* Cd3PAs in Cmme: PET-MAD-S 1.6 (machine-learned potential) shear modulus (VRH average) 19.96 GPa, E_Hill 53.63 GPa
* orthorhombic CoNiAl2 in #65: PET-OMat-S (machine-learned potential) shear modulus (VRH average) 65.85 GPa, E_Hill 174.1 GPa, Poisson's ratio from the Hill-averaged bulk and shear moduli 0.322, longitudinal wave velocity of the polycrystalline aggregate 6.458 km s⁻¹, speed of sound (shear waves, polycrystal) 3.309 km s⁻¹, Debye temperature derived from elastic moduli 484.1 K
* B2 RbI, at 1 GPa: DFT-PBE shear modulus (VRH average) 8.11 GPa, E_Hill 20.80 GPa, enthalpy difference with respect to the P63/mmc structure -12.44 meV/atom [experimental value: RbI (NaCl structure, Fm-3m) at ambient pressure: Young's modulus = 13.04 GPa (polycrystal, 298 K, Voigt-Reuss-Hill average of single-crystal constants, from single-crystal elastic constants); RbI (rock salt, Fm-3m) at ambient pressure: shear modulus = 4.99 GPa (295 K, Hill average of measured single-crystal constants, ultrasonic pulse)]
* tetragonal ReMoO6 in #127: PET-OMat-S (machine-learned potential) shear modulus (VRH average) 115.3 GPa, E_Hill 279.2 GPa, elastic stiffness coefficient c11 272.9 GPa, elastic stiffness coefficient c12 137.2 GPa, elastic stiffness coefficient c13 24.74 GPa, elastic stiffness coefficient c33 545.0 GPa
* monoclinic Ag3Au3Sn2 in #6: MACE-MPA-0 (machine-learned potential) shear modulus (VRH average) 12.36 GPa, E_Hill 35.16 GPa, Poisson's ratio from the Hill-averaged bulk and shear moduli 0.422, longitudinal wave velocity of the polycrystalline aggregate 2.737 km s⁻¹, speed of sound (shear waves, polycrystal) 1.006 km s⁻¹, Debye temperature derived from elastic moduli 126.2 K
* MgZnHf2O6 in R3: DFT-r2SCAN shear modulus (VRH average) 65.90 GPa, E_Hill 174.7 GPa, elastic stiffness coefficient c11 308.6 GPa, elastic stiffness coefficient c12 152.4 GPa, elastic stiffness coefficient c13 91.66 GPa
* half-Heusler TaFeSb: MACE-MPA-0 (machine-learned potential) shear modulus (VRH average) 68.03 GPa, E_Hill 185.5 GPa, elastic stiffness coefficient c11 352.6 GPa, elastic stiffness coefficient c12 163.3 GPa, elastic stiffness coefficient c44 54.42 GPa, Poisson's ratio from the Hill-averaged bulk and shear moduli 0.363
* cubic Bi2Pb2O7 in #227: MACE-MPA-0 (machine-learned potential) shear modulus (VRH average) 45.59 GPa, E_Hill 118.8 GPa, elastic stiffness coefficient c11 158.6 GPa, elastic stiffness coefficient c12 71.74 GPa, elastic stiffness coefficient c44 47.08 GPa, Poisson's ratio from the Hill-averaged bulk and shear moduli 0.303
* cubic AlN in #225: PET-OMAD-S (machine-learned potential) shear modulus (VRH average) 222.2 GPa, E_Hill 515.1 GPa, elastic stiffness coefficient c11 441.1 GPa, elastic stiffness coefficient c12 157.6 GPa, elastic stiffness coefficient c44 300.2 GPa, Poisson's ratio from the Hill-averaged bulk and shear moduli 0.159 [experimental value: AlN (P63mc): shear modulus = 131 GPa (ceramic, average over several tests, plate impact tests), Poisson's ratio = 0.24 (ceramic, substrate material); AlN (hexagonal, P63mc): Young's modulus = 350 GPa (ceramic)]
* WZ InP: DFT-PBEsol shear modulus (VRH average) 31.35 GPa, E_Hill 81.12 GPa, relative energy vs. the R-3m polymorph -90.34 meV/atom [experimental value: InP (F-43m): shear modulus = 34.3 GPa (isotropic average of measured elastic constants), Young's modulus = 95 GPa (polycrystal)]
* V2Mo2Ge3Si5 in Amm2: MACE-MPA-0 (machine-learned potential) shear modulus (VRH average) 136.5 GPa, E_Hill 331.2 GPa, Poisson's ratio from the Hill-averaged bulk and shear moduli 0.213, longitudinal wave velocity of the polycrystalline aggregate 7.563 km s⁻¹, speed of sound (shear waves, polycrystal) 4.564 km s⁻¹, Debye temperature derived from elastic moduli 626.7 K
* rhombohedral ScGaAl2S6 in #146: PET-MAD-S 1.6 (machine-learned potential) shear modulus (VRH average) 39.18 GPa, E_Hill 103.2 GPa, elastic stiffness coefficient c11 155.6 GPa, elastic stiffness coefficient c12 72.72 GPa, elastic stiffness coefficient c13 58.96 GPa, elastic stiffness coefficient c33 152.9 GPa